First-principles data

rhombohedral Pb₃SnO₆ (space group R3̄), (112̄0) face, film thickness 11.9 Å
functional: MACE-MPA-0 (machine-learned potential)
surface energy: 0.6 J/m2

orthorhombic ZrPtNi₂Pd₂ (space group Imm2)
functional: SevenNet-l3i5 (machine-learned potential)
volume: 15 Å³/atom

HfTiSe2Te2 (space group P3m1), P substituting for Te (site 2 of 4), 1 in 12
functional: vdW-DF2
density of states within about 0.4 eV of the Fermi level: 0.347 states/eV per atom

tetragonal Pt₃Ga (space group I4/mcm), (101) face, film thickness 6.7 Å
functional: TM
remark: doubtful: the cells may differ in a second way, such as a distortion that only some of them made, so their differences needn't come from the stated change
work function: 5.2 eV

tetragonal Al₂Fe₂₅ (space group I4/mmm), intermediate pair
functional: TM
remark: doubtful: it includes the strain energy of another functional's geometry
interaction energy of the pair (negative for attraction): 1.060 eV

Ba2CuO2F2 (space group I4/mmm)
functional: DFT (r2SCAN)
density of states within about 0.4 eV of the Fermi level: 0.118 states/eV per atom

tetragonal In₄GaP₄As (space group I4̄m2), (100) face, film thickness 4.1 Å
functional: DFT (PBEsol)
mean distance to the nearest neighbour: 2.446 Å
distance between the film's outermost nuclei: 3.262 Å
shortest distance between two atoms: 2.285 Å

trigonal Co₂AlSi₂ (space group P3̄m1), Au_Al, substitution level 1/6
functional: r2SCAN+rVV10
remark: doubtful: it includes the strain energy of another functional's geometry
substitution energy: 2.5 eV

Al2Te5 (space group C2/m), sheet, 3 layers
functional: HISS+SOC
computed band gap: 1.7 eV

monoclinic GeSi₇ (space group C2/m), P_Ge, substitution level 1/6
functional: GFN1-xTB (tight binding)
computed gap between filled and empty levels: 0.000 eV

BaTiPt (space group P4/nmm)
functional: DFT (r2SCAN)
density of states within about 0.2 eV of the Fermi level: 1.209 states/eV per atom

tetragonal TiPtAl₂ (space group P4/mmm)
functional: DFT (PBEsol)
volume: 15 Å³/atom

orthorhombic V₂Cr₂GaSe₈ (space group Imm2), v_Se⁰ (next to 2 Cr and 1 V), cell size N_atoms = 26
functional: DFT (PBEsol)
density of states within about 0.4 eV of the Fermi level: 0.515 states/eV per atom
spin polarisation near the Fermi level: -12.42 %
net spin moment of the cell: 11.99 μB
largest spin moment on one atom: 2.863 μB

layered perovskite Sr₂TiO₄, Br_O (next to 1 Ti), substitution level 1/20
functional: mBEEF
computed widest gap near the Fermi level: 2.791 eV
computed gap between filled and empty levels: 0.000 eV
experiment: undoped Sr2TiO4 (I4/mmm): band gap 3.52 eV (powder, 295 K, diffuse reflectance)

monoclinic CdSn₃O₄ (space group P2₁/m), F_O (site 1 of 4), substitution level 1/16
functional: r2SCAN+D3(BJ)
computed gap between filled and empty levels: 0.000 eV

Cu6GaO8 (space group I4/mmm)
functional: DFT (PBEsol)
density of states within about 0.4 eV of the Fermi level: 0.439 states/eV per atom